Calculated properties

ordered InP0.5As0.5 [R3m], +1% uniaxial deformation along [11-20]
functional: GFN1-xTB (tight binding)
atomic volume: 27.3 Å^3/atom

Sn2Si3C5 [R3m]
functional: MACE-MPA-0 (machine-learned potential)
atomic volume: 13.5 Å^3/atom

zinc blende aluminum phosphide [F-43m]
functional: PBE+D3
atomic volume: 20.6 Å^3/atom

Se6 Si1 W6 Zn1 [P-6], +0.75% uniaxial deformation along [0001]
functional: PBE
atomic volume: 19.6 Å^3/atom

Al1 B2 N3 [Cmcm]
functional: rev-vdW-DF2
atomic volume: 9.4 Å^3/atom

Al12 As8 P1 Sb3 [Cm], +0.5% biaxial strain parallel to (001)
functional: PBE
atomic volume: 25.0 Å^3/atom

Ga4Sb3Bi [Cm], Cm order with 46% unlike pairs
functional: PET-OMat-S+D3(BJ) (machine-learned potential)
atomic volume: 29.6 Å^3/atom

ordered Nb0.25Ta0.75 [P4/mmm]
functional: PBEsol
atomic volume: 17.6 Å^3/atom

ordered Ba0.5Sr0.5Hf0.5Zr0.5O3 [F-43m]
functional: SevenNet-0 (machine-learned potential)
atomic volume: 14.8 Å^3/atom

C2 Ge2 Si3 Zr1 [P3m1]
functional: PBEsol
atomic volume: 14.7 Å^3/atom

Ca1 Mn1 O2 [C2/m], -0.8% biaxial strain parallel to (001)
functional: rigid-ion Morse (force field)
atomic volume: 12.2 Å^3/atom

Ba2 O9 Pb1 Zr3 [P4/mmm]
functional: MACE-MPA-0 (machine-learned potential)
atomic volume: 15.3 Å^3/atom

C5 Mo1 Si4 [P3m1], +0.8% uniaxial deformation along [11-20]
functional: PBEsol
atomic volume: 10.9 Å^3/atom

ordered Hf0.5Zr0.5O2 [Pc]
functional: MACE-MPA-0 (machine-learned potential)
atomic volume: 12.0 Å^3/atom

Na3Ag2F5 [Immm]
functional: PBE
atomic volume: 14.3 Å^3/atom

Ag2 Cu1 Sn1 [Pmn21]
functional: MACE-MPA-0 (machine-learned potential)
atomic volume: 17.8 Å^3/atom

N3 Nb1 Ta2 [P-6m2], +1.6% uniaxial deformation along [1-100]
functional: PBE
atomic volume: 11.0 Å^3/atom

C2 Hf1 Ta1 [Cm]
functional: r2SCAN
atomic volume: 11.7 Å^3/atom

Ca1 P2 Zn2 [P-3m1]
functional: PBEsol
atomic volume: 18.5 Å^3/atom
measured: volume 19.31 Å³/atom (diffraction)

Sr2Ti2Sb2OF2 [I4/mmm]
functional: RPBE
atomic volume: 20.9 Å^3/atom

ordered Ge0.25Si0.75O2 [Fmm2], at 6 gigapascals
functional: PBEsol
atomic volume: 17.6 Å^3/atom

Bi2 Sb4 Se1 Te8 [Cm]
functional: PBE+D3(BJ)
atomic volume: 31.6 Å^3/atom

CsPbBr3 [Amm2]
functional: PET-OMAD-S (machine-learned potential)
atomic volume: 39.1 Å^3/atom
measured: CsPbBr3 (Pnma): volume 39.66 Å³/atom (293 K, diffraction)

C5 Nb1 Ta2 Ti2 [R3m], -3% uniaxial deformation along [1-100]
functional: PBEsol
atomic volume: 10.4 Å^3/atom

RhCoAl2 [Fm-3m]
functional: r2SCAN
atomic volume: 12.4 Å^3/atom

ordered Mg0.5Zn0.5O [P3m1], P3m1 configuration, 25% heteroatomic pairs
functional: rigid-ion Morse (force field)
atomic volume: 11.8 Å^3/atom

Co3 Ni1 Si8 [C2/m], +1.6% biaxial strain parallel to (100)
functional: GFN1-xTB (tight binding)
atomic volume: 14.1 Å^3/atom

ordered SrZr0.5Hf0.5O3 [P4/mmm]
functional: PBE
atomic volume: 14.4 Å^3/atom

Sr2RhO2S2 [Imm2], +2% biaxial strain in the (001) plane
functional: PBE
atomic volume: 19.2 Å^3/atom

Ga1 Ni1 Zn2 [P4/mmm], +1.5% biaxial strain parallel to (001)
functional: PBE
atomic volume: 14.5 Å^3/atom

ε-silver vanadium oxide
functional: PBE
atomic volume: 12.5 Å^3/atom
measured: volume 12.13 Å³/atom (diffraction)

GaB5N4P2 [Amm2], at 3 GPa
functional: GFN1-xTB (tight binding)
atomic volume: 10.9 Å^3/atom